{"formula": "C15 ScAl2", "case": "-1.5% [111] uniaxial strain", "xc": "GGA-PBEsol", "volume per atom [Å³/atom]": 17.6}
{"formula": "sinoite (Si2N2O)", "xc": "GGA-PBEsol", "volume per atom [Å³/atom]": 12.0, "experiment": "volume = 11.81 Å³/atom (diffraction)"}
{"formula": "Ge5HfN8", "sg": "I-4", "xc": "SevenNet-l3i5+D3(BJ) (machine-learned potential)", "volume per atom [Å³/atom]": 12.1}
{"formula": "GeSi3", "sg": "P3m1", "case": "-1.6% [0001] uniaxial strain", "xc": "MACE-MPA-0 (machine-learned potential)", "volume per atom [Å³/atom]": 21.0}
{"formula": "WP", "sg": "I41md", "xc": "GGA-PBEsol", "volume per atom [Å³/atom]": 14.3, "experiment": "WP (Pnma): volume = 14.39 Å³/atom (diffraction)"}
{"formula": "YSbSe4", "sg": "Cmc21", "case": "external pressure of 1.5 GPa", "xc": "GGA-PBE", "volume per atom [Å³/atom]": 27.2}
{"formula": "Ag2PNS4", "sg": "Cm", "case": "+1.6% biaxial strain in the (001) plane", "xc": "PBE+D3(BJ)", "volume per atom [Å³/atom]": 18.8}
{"formula": "orthorhombic MgSiN2", "sg": "Pna21", "case": "+1.2% biaxial strain in the (010) plane", "xc": "GGA-PBEsol", "volume per atom [Å³/atom]": 10.8}